Formula, Space group, Case, Method, Remark, Result, experiment
CaRb2Se2O8, R-3m, lattice fixed to that of Rb2PbSe2O8, r2SCAN meta-GGA, doubtful, hole eff. mass (directional harmonic avg.) 7.208 m₀, -
SrSn2Te3, P-3m1, -, r2SCAN+rVV10, -, hole eff. mass (directional harmonic avg.) 0.161 m₀, -
Ti3Ba4O10, I4/mmm, lattice fixed to that of Ba4Ge3O10, r2SCAN meta-GGA, -, hole eff. mass (directional harmonic avg.) 1.636 m₀, -
In2Mg2S3Te2, P-3m1, -, vdW-DF-C09, -, hole eff. mass (directional harmonic avg.) 0.261 m₀, -
Ag2Al2STe3, P1, P1 order with 42% unlike pairs, DFT-LDA, -, hole eff. mass (directional harmonic avg.) 0.310 m₀, -
Mg3Pb3S2Se4, Cm, -, mBJ, -, hole eff. mass (directional harmonic avg.) 0.804 m₀, -
InGaZnO4 (IGZO), R3m, (10-10) plane strained biaxially by +1%, DFT (PBEsol), doubtful, hole eff. mass (directional harmonic avg.) 1.018 m₀, -
GaAlCs2S4, C2, -, DFT (PBEsol), doubtful, hole eff. mass (directional harmonic avg.) 2.608 m₀, -
SnMg4SiO8, P3m1, under uniaxial strain of -2% in the [1-100] direction, DFT-LDA, -, hole eff. mass (directional harmonic avg.) 3.347 m₀, -
Al2STe2, Imm2, -, DFT-LDA, -, hole eff. mass (directional harmonic avg.) 0.464 m₀, -
CuPt-ordered GaP0.5As0.5, R3m, at 1.5 gigapascals, GLLB-SC, -, hole eff. mass (directional harmonic avg.) 0.185 m₀, -
AtBr2Cl, Cmc21, -, r2SCAN+D3(BJ), -, hole eff. mass (directional harmonic avg.) 1.440 m₀, -
β-iron disilicide, -, at 6 gigapascals, r2SCAN+rVV10, -, hole eff. mass (directional harmonic avg.) 0.272 m₀, FeSi2 (Cmce) at ambient pressure: hole mass 0.9 m_e (multi-band fit to Udono's measured conductivity)
rutile titanium dioxide, P42/mnm, -, DFT (PBEsol), -, hole eff. mass (directional harmonic avg.) 2.952 m₀; maximum zone-centre vibrational frequency of the computational cell 795.2 cm-1, "TiO2 (anatase, I41/amd): hole mass 0.8 m_e"
GaNaS2, I-42d, -, DFT (PBEsol), -, hole eff. mass (directional harmonic avg.) 0.618 m₀; arithmetic mean of the Voigt and Reuss shear moduli 11.12 GPa; Young's modulus (Voigt–Reuss–Hill average) 30.24 GPa; elastic constant C11 79.26 GPa; elastic constant C12 29.79 GPa, -
Mg4SiGe3P2As6, P1, -, DFT (PBEsol), -, hole eff. mass (directional harmonic avg.) 0.201 m₀, -
CaAl2S4 (calcium thioaluminate), I422, -, DFT-LDA, doubtful, hole eff. mass (directional harmonic avg.) 1.080 m₀, -
Na8AgAuBr6, Immm, -, r2SCAN meta-GGA, -, hole eff. mass (directional harmonic avg.) 0.552 m₀, -
MgNa4Si2Se6, C2, under uniaxial strain of -3% in the [100] direction, MS1, doubtful, hole eff. mass (directional harmonic avg.) 1.530 m₀, -
Mg6Pb2Se4Te3S, Fmm2, "(001) biaxial strain, ε_∥ = -3%, ε_⊥ = 0", DFT (PBEsol), doubtful, hole eff. mass (directional harmonic avg.) 1.639 m₀, -
C6H6O4, P21, -, r2SCAN+D3(BJ), doubtful, hole eff. mass (directional harmonic avg.) 3.934 m₀, -
ZrTeSe4, C2/m, -, r2SCAN+rVV10, -, hole eff. mass (directional harmonic avg.) 0.178 m₀, -
Zn3Cd2Mg3O8, Cm, at 3 gigapascals, r2SCAN meta-GGA, -, hole eff. mass (directional harmonic avg.) 1.097 m₀, -
HfPoSe4, P2/m, -, HSE06 hybrid DFT, doubtful, hole eff. mass (directional harmonic avg.) 0.376 m₀, -
Cu2CdSiTe3S, Pc, -, DFT (PBEsol), -, hole eff. mass (directional harmonic avg.) 0.248 m₀, -
AuLiH2S2, Pm, at 9 gigapascals, r2SCAN meta-GGA, -, hole eff. mass (directional harmonic avg.) 0.326 m₀, -
AuNaCaGeS4, C2, "(010) biaxial strain, ε_∥ = -4.5%, ε_⊥ = 0", DFT (PBEsol), -, "hole eff. mass (directional harmonic avg.) 0.782 m₀; average in-plane normal stress (+ tensile, − compressive) -5.533 GPa", -
CSe2 (carbon diselenide), P42/mnm, -, MS2, doubtful, hole eff. mass (directional harmonic avg.) 0.980 m₀, -
Hg2Zn3S4Se, I-4m2, -, DFT (PBEsol), -, hole eff. mass (directional harmonic avg.) 0.151 m₀, -
Ca2Cs4Cl4IBr3, Amm2, under uniaxial strain of -1% in the [010] direction, DFT (PBEsol), doubtful, hole eff. mass (directional harmonic avg.) 1.615 m₀, -
ordered Sc0.25Al0.75N, R3m, (11-20) plane strained biaxially by -2.25%, DFT-LDA, -, hole eff. mass (directional harmonic avg.) 1.089 m₀, -
CH7F5N6O2S, P-1, at 1 gigapascals, mBEEF, doubtful, hole eff. mass (directional harmonic avg.) 8.194 m₀, -